DFT results

| Crystal | Symmetry | experimental value | Method | Result |
|---|---|---|---|---|
| Lu2CI | I41/amd, no. 141 | - | r²SCAN | D_calc 9.38 g/cm^3; ΔE vs. competing phases 548 meV atom⁻¹; cohesive energy of the solid 4.73 eV per atom; total density of states (TDOS) at EF 0.39 per eV per atom |
| strontium ruthenium oxide (SrRuO4) | Cmc21, no. 36 | - | r²SCAN | average volume per atom 13.9 Å³ per atom |
| Rb4RaAs2 | Pnma | - | r2SCAN+rVV10 | magnetic moment 0.00 μB/atom |
| barium iron oxide (Ba4Fe3O8) | I4/mmm, no. 139 | - | r2SCAN+U | D_calc 5.96 g/cm^3; ΔE vs. competing phases 13 meV atom⁻¹ |
| barium rhenium carbide (BaRe2C2) | I4/mmm, no. 139 | - | r²SCAN | formation enthalpy 0.24 eV per atom |
| Lu2CdS4 | Fd-3m | - | r²SCAN | formation enthalpy -1.92 eV per atom |
| Gd-Ir-Zn compound GdIr4Zn | P-6m2, no. 187 | - | r²SCAN | modulus of elasticity in shear 92 GPa; Young modulus 243 GPa |
| cerium yttrium neptunium oxide (CeYNp2O6) | Pm, no. 6 | - | r²SCAN | formation enthalpy -3.54 eV per atom |
| CaSiF6 | Fm-3m, no. 225 | - | G0W0 from r2SCAN | computed difference between the direct and fundamental G0W0 band gaps without excitonic effects 0.00 eV |
| chromium vanadium oxide (CrV7O8) | C2/m, no. 12 | - | r2SCAN+U | magnetic moment 0.00 μB/atom |
| copper zinc titanium sulfide (Cu2ZnTiS4) | Pmn21, no. 31 | - | r²SCAN | average volume per atom 18.9 Å³ per atom |
| polar orthorhombic ZrO2 | - | ZrO2 (P21/c): bulk modulus = 159 GPa (powder, 298 K, synchrotron X-ray diffraction under hydrostatic pressure) | GGA-PBE | bulk modulus 181 GPa |
| Ba2B5O9Cl | C2, no. 5 | - | G0W0 from r2SCAN (with r2SCAN's spin-orbit coupling added) | computed G0W0+SOC direct band gap 8.09 eV; computed energy of the minimum direct gap above Eg in G₀W₀ with SO coupling 0.18 eV |
| V5O4H(OH) | Cm | - | r2SCAN+U+rVV10 | maximum local moment m_max 2.15 Bohr magnetons; Js 0.00 T; ferromagnetic stabilization energy relative to the lowest competing magnetic order -290 meV per magnetic atom |
| CsNO2 | P3121, no. 152 | CsNO2 (Pm-3m): formation enthalpy = -85 kcal/mol (298 K) | r2SCAN+rVV10 | formation enthalpy -1.04 eV per atom |
| SrSe11O23 | Pm, no. 6 | - | r2SCAN+rVV10 | average volume per atom 14.6 Å³ per atom |
| AlTi4N3 | P63/mmc | - | GGA-PBE | formation enthalpy -1.47 eV per atom |
| Nb-W-Au compound Nb2WAu2 | I4/mmm, no. 139 | - | r²SCAN | modulus of elasticity in shear 78 GPa; Young modulus 209 GPa |
| Co2O(PO4) | P1, no. 1 | - | r2SCAN+U | D_calc 4.24 g/cm^3; ΔE vs. competing phases 158 meV atom⁻¹ |
| sodium niobium selenide (NaNbSe2) | P63/mmc, no. 194 | - | r2SCAN+rVV10 | D_calc 5.64 g/cm^3; ΔE vs. competing phases -41 meV atom⁻¹; cohesive energy of the solid 4.53 eV per atom |
| ThSbSe | P4/nmm, no. 129 | - | r²SCAN | formation enthalpy -1.45 eV per atom |
| lithium chromium oxide (Li7Cr3O10) | Fddd, no. 70 | - | r²SCAN | magnetic moment 0.25 μB/atom |
| Ti-W-Ni compound Ti3W5Ni2 | P4/mmm, no. 123 | - | a learned potential, which relaxed it where DFT didn't | average atomic volume at the MLIP-relaxed geometry 14.95 Å³ per atom; formation energy (MLIP relaxation, no DFT) -0.128 eV per atom; energy above hull after MLIP-only relaxation 45 meV atom⁻¹ |
| cesium magnesium mercury telluride (Cs2MgHg2Te4) | I-42d, no. 122 | - | GGA-PBE | average volume per atom 63.0 Å³ per atom |
| D019 MoCo3 | - | formation enthalpy = -21.2 kJ/mol (298 K, solid-electrolyte emf data) | GGA-PBE | formation enthalpy -0.06 eV per atom |
| LaIr2Sn2 | P4/nmm | - | r²SCAN | D_calc 11.53 g/cm^3; ΔE vs. competing phases -23 meV atom⁻¹; cohesive energy of the solid 5.62 eV per atom; total density of states (TDOS) at EF 0.53 per eV per atom |
| PbBrF | P4/nmm | - | a fit to the RPA's screening (on r2SCAN's bands) | inverse screening length μ 1.26 Å⁻¹ |
| ThOF2 | Pnma, no. 62 | ThOF2 (phase not stated): density = 9.1 g/cm³ | r2SCANh | computed minimum direct energy gap 6.57 eV; D_calc 8.53 g/cm^3 |
| Eu7Mn2S10 | R-3m | - | GGA-PBE | magnetic moment 3.00 μB/atom |
| Ba2SbTe | C2/m | - | HSE06 | computed minimum direct energy gap 0.56 eV |
| sodium hafnium telluride (NaHfTe2) | R-3m, no. 166 | - | r²SCAN | magnetic moment 0.00 μB/atom |
| Na4ReO4N | I4, no. 79 | - | r²SCAN | magnetic moment 0.00 μB/atom |